Calculated properties

Crystal, Symmetry, System, Theory, Remark, Result, measured
HfSiO₄, "P2₁, monoclinic", -, GGA-PBEsol, -, mean electron mass 1.19 m_e, -
CuAl2-type Ta2Ni, I4/mcm, -, GGA-PBEsol, -, lattice constant a 6.162 Å; lattice constant c 4.806 Å; density 15.31 g/cm³; mean distance to the nearest neighbour 2.542 Å, "a = 6.197, c = 4.86 Å (diffraction)"
BAlN₂, "P3m1, trigonal", -, GW (G0W0 from PBE), -, theoretical smallest direct gap 6.471 eV, -
cubic PbTiO3, Pm-3m, -, GGA-PBE, -, shear modulus (Hill average) 90.93 GPa; Young's modulus (Hill average) 232.1 GPa; elastic constant C11 282.1 GPa; elastic constant C12 118.6 GPa; elastic constant C44 97.64 GPa, "C11 234 GPa (cubic paraelectric, 783 K), C44 62 GPa (cubic paraelectric, 783 K); PbTiO3 (P4mm): Young's modulus 81 GPa (298 K)"
CoAgCuPd, "P3m1, trigonal", (0001) plane strained biaxially by +0.8%, GGA-PBE, -, density of states within about 0.4 eV of the Fermi level 0.786 states/eV per atom; spin polarisation near the Fermi level -59.31 %; largest spin moment on one atom 1.836 μB, -
Cu, "Fm3̄m, cubic", -, GGA-PBE, -, lattice constant a 3.641 Å; density 8.747 g/cm³; mean distance to the nearest neighbour 2.574 Å; shortest distance from Cu to its first shell of neighbours 2.574 Å; longest distance from Cu to its first shell of neighbours 2.574 Å, "a = 3.615 Å (ccp), density 8.96 g/cm³ (fc cubic, 293 K)"
HfSnSeS₃, -, "two-dimensional (2D) nanosheet, uniaxial strain of +1.6% in the sheet plane, transverse to the shortest primitive vector, no Poisson relaxation", revPBE, -, ionization energy 6.4 eV, -
Pb₂TiSnO₆, "I4mm, tetragonal", -, SevenNet-0 (machine-learned potential), -, volume 13 Å³/atom, -
Ga₂PN, "P4̄m2, tetragonal", under 8 GPa pressure, GGA-PBEsol, -, theoretical band gap 0.0 eV, -
Cu₁₅Al₄, "P4/mmm, tetragonal", "(001)-plane biaxial strain: -3%, cell clamped out of plane", r²SCAN, -, mean distance to the nearest neighbour 2.453 Å; shortest distance from Cu to its first shell of neighbours 2.364 Å; longest distance from Cu to its first shell of neighbours 2.546 Å, -
NaCaP, "P6̄2m, hexagonal", -, LDA, doubtful: it includes the strain energy of another functional's geometry, energy of formation -0.9 eV/atom, -
Li₁₆Sb₂N₈O, "R3̄, rhombohedral", under 3 GPa pressure, GGA-PBE, -, change in volume -3.509 %, -
ilmenite TiFeO₃, -, uniaxial strain ε = -1% along [0001], GGA-PBEsol, -, lattice constant a 5.038 Å; lattice constant c 13.73 Å; density 5.008 g/cm³; mean distance to the nearest neighbour 1.922 Å; shortest distance from O to its first shell of neighbours 1.898 Å; longest distance from O to its first shell of neighbours 2.121 Å, "unstrained TiFeO3 (ilmenite, R-3): a = 5.088, c = 14.093 Å, density 4.75 g/cm³ (specific gravity of mineral)"
Nd₂HgSiO₆, "P4/mmm, tetragonal", -, GGA-PBEsol, -, density of states within about 0.2 eV of the Fermi level 1.211 states/eV per atom; spin polarisation near the Fermi level 97.39 %; largest spin moment on one atom 3.153 μB, -
YInTe2Cl2, -, sheet, GLLB-SC, -, mean electron mass 0.88 m_e, -
Ba₂TiSnO₆, "Amm2, orthorhombic", "+2% strain along the [001] axis, no transverse cell relaxation", GGA-PBE, -, mean electron mass 0.46 m_e, -
CuAu-ordered InGaSb2, P-4m2, -2% uniaxial strain along [110], PET-OMat-S (machine-learned potential), without LO-TO splitting, top optical phonon 193 cm-1, -
In₄TeSe₂S, "P3m1, trigonal", -, PBE+D3(BJ), -, mean distance to the nearest neighbour 2.681 Å; lattice constant a 4.076 Å; lattice constant c 16.60 Å; mean distance from the In site to its 4 nearest neighbours 2.711 Å, -
TiGeO4, F-43m, at 3 GPa, r²SCAN, doubtful: two programs disagree under PBEsol, mean distance to the nearest neighbour 1.730 Å, -
Ga₅AlP₆, "Cm, monoclinic", (001) plane strained biaxially by +1.5%, GGA-PBEsol, -, volume 21 Å³/atom, -
ordered In₀.₅Ga₀.₅S, -, "two-dimensional (2D) nanosheet, isotropic in-plane strain of -2%", WC, -, mean electron mass 0.22 m_e, -
W₂Nb₂Se₇Te, "Pm, monoclinic", (001) plane strained biaxially by -3%, r2SCAN+D3(BJ), doubtful: the cell's symmetry or starting geometry may have kept it from a lower structure, shortest distance from W to its first shell of neighbours 2.516 Å; longest distance from W to its first shell of neighbours 2.713 Å, -
ordered WS₁.₅Se₀.₅, "P3m1, trigonal", -, LDA, -, hole mass (harmonic mean over directions) 0.742 m_e, -
Cu₄PdNiSn₂, "Pmm2, orthorhombic", (001) plane strained biaxially by -1%, GGA-PBEsol, -, lattice constant a 4.271 Å; lattice constant b 5.341 Å; lattice constant c 4.836 Å; density 9.885 g/cm³; mean distance to the nearest neighbour 2.596 Å; shortest distance from Pd to its first shell of neighbours 2.675 Å, -
InAl₂GaAs₃Sb, "P1, triclinic", "58% unlike-species pairs, P1 ordering", GGA-PBEsol, doubtful: it relaxed to a cell whose proportions differ from the given one's by over 8%, volume 26 Å³/atom, -
Al₂NP, "P3m1, trigonal", (0001) plane strained biaxially by -1.5%, optB88-vdW, -, "energy relative to the unstrained cell 5.313 meV/atom; mean in-plane stress, positive in tension -3.800 GPa", -
Sb₂STe₂, "R3m, rhombohedral", -, PBE+D3(BJ), -, energy of formation -0.2 eV/atom, -
AgHF₂, "R3̄m, rhombohedral", -, PBE+D4, -, lowest optical phonon at the zone centre (negative if imaginary) 107.7 cm⁻¹; mean electronic relative permittivity 2.373; long-wavelength refractive index (mean over directions) 1.540, -
AuScTe₂, "R3m, rhombohedral", -, PET-OMat-S (machine-learned potential), -, bulk modulus 13 GPa, -
TaWMo₂Se₈, "P6̄m2, hexagonal", (0001) plane strained biaxially by -2.4%, GFN1-xTB (tight binding), -, "density of states within about 0.4 eV of the Fermi level 0.305 states/eV per atom; energy relative to the unstrained cell 12.35 meV/atom; mean in-plane stress, positive in tension -4.335 GPa", -
MoReS4, -, "sheet, +2.4% biaxial strain in its plane", SevenNet-0 (machine-learned potential), -, "energy relative to the unstrained cell 13.84 meV/atom; mean in-plane stress, positive in tension 2.971 N/m", -
Na2Cu2TeO6, C2/m, -, GGA-PBEsol, -, volume 12 Å³/atom, "volume 12.23 Å³/atom (200 K, diffraction)"